We ran rigid-ion Morse (force field) on calcio-olivine (C2S) (biaxial ε_∥ = +1%, (100) plane) and found that its strain energy per atom is 1.391 meV/atom and its average in-plane stress (tensile positive) is 1.598 GPa.

We ran PET-OMat-S (machine-learned potential) on Hf2Ti5IrSi8 in #6 (biaxial ε_∥ = +2.4%, (010) plane) and found that its volume per atom is 15.7 Å³/atom.

We ran DFT-r2SCAN on boron nitride in #187 and found that its electronic DOS in a window of about ±0.2 eV centered on the Fermi energy is 0.207 states/eV per atom and its ⟨v_F⟩ is 9.066 10⁵ m/s.

We ran HSE06@PBE on a sheet of Hf2Zr3S10 (+2.4% biaxial strain in its plane) and found that its calculated band gap is 2.50 eV.

We ran DFT-PBEsol on CuSn2 in Cmmm and found that its volume per atom is 21.6 Å³/atom.

When SnGeSi2O8 in #35 (biaxial ε_∥ = -2%, (001) plane) is calculated with DFT-r2SCAN, the hole effective mass m_h* harmonically averaged over directions is 1.343 m₀, the strain energy per atom is 11.61 meV/atom and the average in-plane stress (tensile positive) is -9.955 GPa.

When calcium telluride in #225 (lattice parameters set to SrTe values) is calculated with DFT-PBE, the calculated band gap is 1.87 eV. Experimentally, unstrained CaTe (Fm-3m) has an optical gap of 4.1 eV.

When an isolated sheet of ferrous iodide (under an in-plane biaxial strain of +1%) is calculated with DFT-HSE06 (remark: not the ground state; doubtful: the run may have ended in a false, metastable or unconverged electronic or spin state), the calculated band gap is 0.00 eV.

When TlAg3Se2 in #12 (biaxial ε_∥ = -0.8%, (001) plane) is calculated with PET-OMAD-S (machine-learned potential), the volume per atom is 22.4 Å³/atom.

When TaMoW2 in F-43m is calculated with SevenNet-0 (machine-learned potential), the volume per atom is 16.5 Å³/atom.

We ran DFT-HSE06 on Cu2Al2Se3Te in #5 and found that its calculated E_g^dir is 1.959 eV.

When TaNbSe5 in Imma is calculated with DFT-PBE, the electronic DOS in a window of about ±0.4 eV centered on the Fermi energy is 0.482 states/eV per atom.

When MgCoPtO4 in Imma is calculated with PBE+U, the lattice parameter a is 5.989 Å, the b-axis lattice constant is 6.159 Å and the lattice parameter c is 8.618 Å.

When CdI2-type magnesium bromide (biaxial ε_∥ = +1%, (0001) plane) is calculated with PET-MAD-S 1.6+D3(BJ) (machine-learned potential), the lowest optical phonon frequency at Γ (imaginary shown as negative) is 98.03 cm^-1.

We ran WC on InAlSbAs in #25 and found that its volume per atom is 28.3 Å³/atom.

When WTeO6 in #99 is calculated with DFT-PBE (remark: doubtful), the calculated band gap is 0.36 eV.

We ran DFT-PBEsol on HfCoNi2Si4 in #6 and found that its lattice parameter a is 5.251 Å, its b-axis lattice constant is 3.658 Å, its lattice parameter c is 5.471 Å, its calculated density is 7.549 g/cm3, its average nearest-neighbor distance is 2.319 Å and its conventional-cell β is 102.0 deg.

We ran DFT-PBE on LuPd2 in I4/mmm (on the lattice of LuAg2) (remark: doubtful) and found that its ⟨v_F⟩ is 4.178 10⁵ m/s.

We ran LAK on K2AuYCl6 in Fm-3m (remark: doubtful: it includes the strain energy of another functional's geometry) and found that its ΔE_f is -1.99 eV atom⁻¹.

We ran DFT-PBEsol on Sn2BiTaO6 in #123 and found that its electronic DOS in a window of about ±0.2 eV centered on the Fermi energy is 0.244 states/eV per atom.

When In3GaSe3S in #156 is calculated with DFT (LDA) (remark: without LO-TO splitting), the ω_max(Γ) is 281 cm^-1.

We ran AM05 on Mn2CoNi2 in #107 (remark: doubtful) and found that its electronic DOS in a window of about ±0.2 eV centered on the Fermi energy is 1.390 states/eV per atom, its spin polarisation in the vicinity of the Fermi level is -7.78 % and its largest on-site spin moment is 1.043 μ_B.

We ran DFT-r2SCAN on Si4C in #8 (biaxial ε_∥ = -0.5%, (0001) plane) and found that its volume per atom is 15.8 Å³/atom.

When MgCdSSe in #156 (biaxially strained by +2.4% in the (10-10) plane, cell otherwise fixed) is calculated with WC, the calculated E_g^dir is 1.046 eV.

When Sn2SSe in #31 is calculated with TPSS, the calculated band gap is 0.67 eV.

We ran DFT-PBEsol on Nb2Mo2S5Se3 in #156 (remark: doubtful) and found that its electronic DOS in a window of about ±0.4 eV centered on the Fermi energy is 0.380 states/eV per atom.

When AuSbP2O7 in #5 is calculated with DFT-r2SCAN, the calculated E_g^dir is 2.682 eV.

We ran PET-OMAD-S (machine-learned potential) on YSc2AlN4 in P2/m and found that its volume per atom is 11.4 Å³/atom.

When CdZnS2 in Pmn21 is calculated with DFT-PBE, the static dielectric constant ε_0 is 9.9.

We ran SCAN on Y2Sc2InN5 in #12 and found that its calculated E_g^dir is 1.605 eV.

When ScMnO3 in P63/mmc is calculated with DFT-PBE, the electronic DOS in a window of about ±0.2 eV centered on the Fermi energy is 0.140 states/eV per atom, the spin polarisation in the vicinity of the Fermi level is -3.38 % and the largest on-site spin moment is 3.762 μ_B. As measured, ScMnO3 (hexagonal, P63cm) has an ordered moment of 4 μB (for Mn, 4.2 K, approximate).

We ran DFT (LDA) on NiFe in #59 (biaxial ε_∥ = +1%, (001) plane) and found that its net magnetic moment μ is 1.56 Bohr magnetons per atom. As measured, unstrained Fe0.5Ni0.5 (alloy, Fm-3m) has a saturation moment per atom of 1.69 μB (experimental value quoted from Swartzendruber et al.).